Q: What does GGA-PBEsol give for AuSnSb (space group P3m1) (at 1.5 GPa) (remark: without LO-TO splitting)?
A: The highest zone-center phonon is 134 cm-1.

Q: What does r²SCAN give for AgNb5 (space group Cmmm, #65) (+3% uniaxial strain along [100], other dimensions held) (remark: without LO-TO splitting)?
A: The highest zone-center phonon is 222 cm-1.

Task: estimate the r2SCAN+rVV10 result for RuGe2 (space group C2/m, #12) (+0.5% uniaxial strain along [100]).
Answer: volume 15 Å³/atom

Q: What does HSE give for Mg2Zn2S3Te (space group P3m1) (at 6 GPa)?
A: The volume is 22 Å³/atom.

Q: What does PBE0-1/3 give for antifluorite Na2O?
A: The calculated smallest direct gap is 4.970 eV.

Q: What does r2SCAN+rVV10 give for Ge2Si7C (space group R3m, #160)?
A: The density of states within about 0.2 eV of the Fermi level is 0.049 states/eV per atom.

Q: What does GGA-PBEsol give for Ba2O8IBr3 (space group C2, #5)?
A: The mean electronic relative permittivity is 3.781 and the long-wavelength refractive index (mean over directions) is 1.944.

Task: estimate the HSE result for GaNi2La (space group R-3m, #166).
Answer: elastic constant C13 56.45 GPa, elastic constant C33 125.8 GPa, elastic constant C44 21.04 GPa, Poisson's ratio (Hill average) 0.335, longitudinal speed of sound in a polycrystal 4.261 km/s and transverse speed of sound in a polycrystal 2.121 km/s

Task: estimate the optB88-vdW result for zircon-type LuPO4 (at 16 GPa).
Answer: calculated band gap 6.6 eV
In experiments on LuPO4 (I41/amd) at ambient pressure, the optical gap is 8.6 eV (host exciton creation energy).

Q: What does GGA-PBEsol give for In4RhCu (space group I422)?
A: The density is 9.066 g/cm³, the mean distance to the nearest neighbour is 2.748 Å, the lattice constant a is 6.538 Å, the lattice constant c is 5.363 Å and the mean distance from the In site to its 15 nearest neighbours is 3.200 Å.

Task: estimate the HSE result for Al5N2PAs2 (space group R3m).
Answer: volume 17 Å³/atom

Q: What does GGA-PBEsol give for C15 Co2Nb?
A: The volume is 12 Å³/atom.
Measurements on it find a volume of 12.95 Å³/atom (diffraction).